crystal & symmetry & case & theory & remark & result & expt. \\
\hline
Cs$_{8}$SeCl$_{5}$Br$_{2}$ & C2/m & close pair & HSE12s & - & computed maximum bandgap in the neighbourhood of the Fermi energy 2.391 eV; computed HOMO-LUMO gap 1.403 eV; M$_{tot}$ per cell 2 μ_B; maximum atom-resolved spin moment 0.880 μ_B & - \\
SnCl2 & C2/m & neutral Cu interstitial, 27-atom cell & PBE0-1/3 & doubtful & computed maximum bandgap in the neighbourhood of the Fermi energy 2.104 eV; computed HOMO-LUMO gap 2.104 eV & undoped SnCl2 (Pnma): band gap = 3.9 eV (300 K, diffuse reflectance) \\
ScIn2Al3N6 & Cm & Ge substituting for Al (site 2 of 3), 1 in 9 & DFT (PBEsol) & - & computed maximum bandgap in the neighbourhood of the Fermi energy 1.483 eV; computed HOMO-LUMO gap 0.000 eV & - \\
Al$_3$GaInP$_5$ & Cm & neutral vacant P site (Va$_{\mathrm{P}}$) (site 2 of 5), 30-atom supercell & r2SCANh & - & computed maximum bandgap in the neighbourhood of the Fermi energy 0.645 eV; computed HOMO-LUMO gap 0.000 eV; M$_{tot}$ per cell 1 μ_B; maximum atom-resolved spin moment 0.078 μ_B & - \\
Sn$_{2}$GeSeTe$_{2}$ & P3m1 & - & MS1 & - & computed maximum bandgap in the neighbourhood of the Fermi energy 0.371 eV; computed HOMO-LUMO gap 0.371 eV & - \\
SrTa4O11 & P6322 & - & hybrid DFT (HSE06) & - & computed maximum bandgap in the neighbourhood of the Fermi energy 5.113 eV; computed HOMO-LUMO gap 5.113 eV & - \\
ZrSnSe$_{4}$ & Cmc2$_{1}$ & - & HSE06+D3(BJ) & - & computed maximum bandgap in the neighbourhood of the Fermi energy 1.051 eV; computed HOMO-LUMO gap 1.051 eV & - \\
Ca$_{4}$Al$_{6}$O$_{13}$ & I$\bar{4}$3m & substitutional phosphorus impurity at the oxygen site (3-fold site), 1 in 26 & HSE12s & - & computed maximum bandgap in the neighbourhood of the Fermi energy 2.618 eV; computed HOMO-LUMO gap 2.618 eV; M$_{tot}$ per cell 1 μ_B; maximum atom-resolved spin moment 0.455 μ_B & - \\
InAl7P3As5 & Cm & neutral As vacancy (site 3 of 5), 48-atom cell & hybrid DFT (HSE06) & - & computed maximum bandgap in the neighbourhood of the Fermi energy 0.817 eV; computed HOMO-LUMO gap 0.597 eV; M$_{tot}$ per cell 1 μ_B; maximum atom-resolved spin moment 0.085 μ_B & - \\
ceria (CeO2) & Fm-3m & - & PBEsol+D3(BJ) & - & computed maximum bandgap in the neighbourhood of the Fermi energy 1.995 eV; computed HOMO-LUMO gap 1.995 eV & band gap = 3.2 eV (bulk) \\
CdHgZn$_{2}$Se$_{4}$ & P1 & substitutional copper impurity at the zinc site (site 2 of 2), 1 in 8 & hybrid DFT (HSE06) & - & computed maximum bandgap in the neighbourhood of the Fermi energy 1.162 eV; computed HOMO-LUMO gap 0.000 eV & - \\
Ga6Al2As7Sb & Pmm2 & N substituting for As (site 3 of 4), 1 in 14 & hybrid DFT (HSE06) & - & computed maximum bandgap in the neighbourhood of the Fermi energy 0.851 eV; computed HOMO-LUMO gap 0.851 eV & - \\
InGa2Al4P7 & Imm2 & - & PBEsol+D3 & - & computed maximum bandgap in the neighbourhood of the Fermi energy 1.377 eV; computed HOMO-LUMO gap 1.377 eV & - \\
Mg$_{4}$P$_{6}$N$_{12}$S & I$\bar{4}$3m & substitutional cadmium impurity at the magnesium site, 1 in 8 & DFT (PBEsol) & - & computed maximum bandgap in the neighbourhood of the Fermi energy 4.337 eV; computed HOMO-LUMO gap 4.337 eV & - \\
Cu2HgSnTe4 & I-42m & - & hybrid DFT (HSE06) & - & computed maximum bandgap in the neighbourhood of the Fermi energy 0.379 eV; computed HOMO-LUMO gap 0.379 eV & - \\
Rb$_{2}$MgMnF$_{6}$ & P4/mmm & substitutional zinc impurity at the magnesium site, 1 in 4 & hybrid DFT (HSE06) & not the ground state & computed maximum bandgap in the neighbourhood of the Fermi energy 4.811 eV; computed HOMO-LUMO gap 4.811 eV; M$_{tot}$ per cell 20 μ_B; maximum atom-resolved spin moment 4.436 μ_B & - \\
CdCr$_{2}$SnO$_{6}$ & R3 & substitutional indium impurity at the cadmium site, 1 in 4 & AK13 & - & computed maximum bandgap in the neighbourhood of the Fermi energy 1.638 eV; computed HOMO-LUMO gap 0.000 eV & - \\
Rb$_{2}$HgO$_{2}$ & I4/mmm & - & DFT (LDA) & - & computed maximum bandgap in the neighbourhood of the Fermi energy 2.060 eV; computed HOMO-LUMO gap 2.060 eV & - \\
W3MoSe7Te & Pm & - & DD-r2SCANH & - & computed maximum bandgap in the neighbourhood of the Fermi energy 1.335 eV; computed HOMO-LUMO gap 1.335 eV & - \\
bixbyite Mn$_{2}$O$_{3}$ & Ia$\bar{3}$ & - & DFT (PBEsol) & - & computed maximum bandgap in the neighbourhood of the Fermi energy 0.299 eV; computed HOMO-LUMO gap 0.000 eV & Mn2O3 (Ia-3): band gap = 1.4 eV (film, optical absorptance) \\
In$_{2}$GaBP$_{4}$ & Pm & neutral fluorine at an interstitial site, 32-atom cell & SCAN+rVV10 & - & computed maximum bandgap in the neighbourhood of the Fermi energy 0.813 eV; computed HOMO-LUMO gap 0.000 eV & - \\
GaAl$_{2}$AsSb$_{2}$ & Cm & - & hybrid DFT (HSE06) & - & computed maximum bandgap in the neighbourhood of the Fermi energy 1.413 eV; computed HOMO-LUMO gap 1.413 eV & - \\
melilite-type Ba$_{2}$MgGe$_{2}$O$_{7}$ & - & - & PBE0 & - & computed maximum bandgap in the neighbourhood of the Fermi energy 6.268 eV; computed HOMO-LUMO gap 6.268 eV & - \\
Y$_{2}$Sc$_{3}$In$_{3}$N$_{8}$ & C2/m & - & hybrid DFT (HSE06) & - & computed maximum bandgap in the neighbourhood of the Fermi energy 2.548 eV; computed HOMO-LUMO gap 2.548 eV & - \\
Ga$_{6}$AsSb$_{5}$ & R3 & - & HSEsol & - & computed maximum bandgap in the neighbourhood of the Fermi energy 0.426 eV; computed HOMO-LUMO gap 0.426 eV & - \\
Ra$_{2}$LuSbO$_{6}$ & Fm$\bar{3}$m & substitutional barium impurity at the radium site, 25% Ba & DFT (r2SCAN) & - & computed maximum bandgap in the neighbourhood of the Fermi energy 4.099 eV; computed HOMO-LUMO gap 4.099 eV & - \\
Ca$_{3}$Sb$_{2}$S$_{4}$Te$_{2}$ & C2/m & neutral hydrogen at an interstitial site, 33-atom cell & HSE06+D3(BJ) & - & computed maximum bandgap in the neighbourhood of the Fermi energy 0.908 eV; computed HOMO-LUMO gap 0.000 eV & - \\
2H-YCuO$_{2}$ & P6$_{3}$/mmc & substitutional gold impurity at the copper site, 1 in 8 & HSEsol & - & computed maximum bandgap in the neighbourhood of the Fermi energy 3.743 eV; computed HOMO-LUMO gap 3.743 eV & undoped YCuO2 (phase not stated): optical gap = 3.5 eV \\
Mg$_{2}$Cd$_{4}$SSe$_{5}$ & Pm & neutral selenium vacancy (site 3 of 5), 48-atom cell & GW (G0W0@r2SCAN) & doubtful: the k-points may have missed a band edge, or a crossing of bands & computed maximum bandgap in the neighbourhood of the Fermi energy 2.562 eV; computed HOMO-LUMO gap 2.562 eV & - \\
BiGeSbTe4 & No. 3 & - & HISS & doubtful & computed maximum bandgap in the neighbourhood of the Fermi energy 0.435 eV; computed HOMO-LUMO gap 0.435 eV & BiGeSbTe4 (trigonal, R-3m): band gap = 0.2 eV \\
Al4As3Sb & P3m1 & neutral Al interstitial, 64-atom cell & DFT (LDA) & - & computed maximum bandgap in the neighbourhood of the Fermi energy 0.567 eV; computed HOMO-LUMO gap 0.000 eV & - \\
Mg2PdO4 & Cmmm & S substituting for O (4-fold site), 12.5% S & DFT (PBEsol) & - & computed maximum bandgap in the neighbourhood of the Fermi energy 1.059 eV; computed HOMO-LUMO gap 1.059 eV & - \\